{"formula": "In5P4As", "sg": "I-4m2", "case": "(100) surface, 6.4 Å film", "xc": "DFT (r2SCAN)", "calculated E_gap [eV]": 0.86}
{"formula": "Al3GaZn2O8", "sg": "#166", "xc": "HSE06@PBE", "calculated E_gap [eV]": 5.18}
{"formula": "ZrHfO4", "sg": "#59", "xc": "HSE06@PBE", "calculated E_gap [eV]": 6.21}
{"formula": "ZrHfS2Se2", "sg": "#10", "xc": "PBE0@PBE", "calculated E_gap [eV]": 1.74}
{"formula": "vacancy-ordered double perovskite Rb2PdCl6", "sg": "Fm-3m", "xc": "DFT-PBEsol", "calculated E_gap [eV]": 1.15}
{"formula": "Sn2SiGeO8", "sg": "Immm", "xc": "hybrid DFT (HSE06)", "calculated E_gap [eV]": 3.29}
{"formula": "Ga2TeSe", "case": "2D slab", "xc": "hybrid DFT (HSE06)", "calculated E_gap [eV]": 2.11}
{"formula": "α-NaFeO2-type SrHfN2", "sg": "R-3m", "xc": "GLLB-SC", "calculated E_gap [eV]": 1.66}
{"formula": "PdRb2C2", "sg": "#164", "case": "(11-20) slab, film thickness 5.3 Å", "xc": "DFT-PBEsol", "calculated E_gap [eV]": 1.00, "observed": "PdRb2C2 (P-3m1): optical gap 2.77 eV (at the absorption edge's inflection point, at an unstated temperature, by diffuse reflectance, on a powder)"}
{"formula": "Al2CuIr", "sg": "#123", "case": "(110) slab, film thickness 8.4 Å", "xc": "DFT-PBE", "calculated E_gap [eV]": 0.00}
{"formula": "SnHf3S6Se2", "case": "2D slab", "xc": "hybrid DFT (HSE06)", "calculated E_gap [eV]": 0.90}
{"formula": "MgLiAs", "sg": "#129", "xc": "PBE+D3(BJ)", "calculated E_gap [eV]": 0.00}
{"formula": "Cu5Mg3", "sg": "#38", "case": "(010) slab, film thickness 12.0 Å", "xc": "DFT-PBEsol", "calculated E_gap [eV]": 0.00}
{"formula": "BiSbSeTe2", "sg": "#12", "case": "2D slab, 2L", "xc": "HSE06@PBE", "calculated E_gap [eV]": 0.66}
{"formula": "Ag", "sg": "#166", "case": "(0001) slab, film thickness 7.1 Å", "xc": "SCC-DFTB (tight binding)", "calculated E_gap [eV]": 0.00, "observed": "bulk Ag (phase not stated): band gap 0 eV (a metal, no gap)"}
{"formula": "scheelite-type CaSeO4", "xc": "HSE06@PBE", "calculated E_gap [eV]": 5.24}
{"formula": "orthorhombic GeS", "sg": "#62", "case": "2D slab, 3L", "xc": "PBE0@PBE", "calculated E_gap [eV]": 2.60, "observed": "GeS (Pnma): band gap 1.6 eV (nanostructure, 60 layers, absorption edge)"}
{"formula": "tetragonal scheelite VBiO4", "xc": "HSE03", "calculated E_gap [eV]": 3.00}
{"formula": "CdLi6Cl8", "sg": "#225", "xc": "PBEsol+D3(BJ)", "calculated E_gap [eV]": 4.17}
{"formula": "BiSbSTe2", "sg": "R3m", "xc": "PBE+D3(BJ)", "calculated E_gap [eV]": 0.50}
{"formula": "NiPdCo", "sg": "#156", "case": "(11-20) slab, film thickness 6.6 Å", "xc": "DFT-PBE", "calculated E_gap [eV]": 0.00}
{"formula": "ZrTiO4", "sg": "P21/m", "xc": "AM05", "calculated E_gap [eV]": 3.39, "observed": "ZrTiO4 (alloy, Pbcn): band gap 3.65 eV (diffuse reflectance at room temperature)"}
{"formula": "zinc-blende SnGe", "case": "(110) slab, hydrogen-terminated film, 10.8 Å thick", "xc": "DFT-PBEsol", "calculated E_gap [eV]": 0.47}
{"formula": "BiSbSe3", "sg": "Pnma", "case": "(100) surface, 11.6 Å film", "xc": "PW91", "calculated E_gap [eV]": 0.96}
{"formula": "MoWTa", "sg": "#107", "case": "(110) slab, film thickness 11.2 Å", "xc": "DFT-PBEsol", "calculated E_gap [eV]": 0.00}
{"formula": "AlNi", "sg": "C2/m", "xc": "WC", "calculated E_gap [eV]": 0.00, "observed": "AlNi (CsCl structure, Pm-3m): band gap 0 eV (metallic, no gap)"}
{"formula": "WSSe", "sg": "#6", "case": "2D slab, 2L", "xc": "PBE0@PBE", "calculated E_gap [eV]": 2.42, "observed": "WSSe (P3m1): optical gap 1.84 eV (film, 1 layer, photoluminescence band centre)"}
{"formula": "Cs2TeBrCl5", "sg": "#107", "xc": "DFT (r2SCAN)", "calculated E_gap [eV]": 2.62}
{"formula": "B4SbAs3", "sg": "#215", "xc": "hybrid DFT (HSE06)", "calculated E_gap [eV]": 1.69}
{"formula": "ZrTiN2", "sg": "#123", "case": "(110) slab, film thickness 8.8 Å", "xc": "DFT (r2SCAN)", "calculated E_gap [eV]": 0.00}
{"formula": "ZrMoTeO8", "sg": "P3m1", "xc": "GW (G0W0@PBE)", "calculated E_gap [eV]": 5.40}
{"formula": "PdCoMn2", "sg": "#123", "xc": "DFT-PBEsol", "calculated E_gap [eV]": 0.00}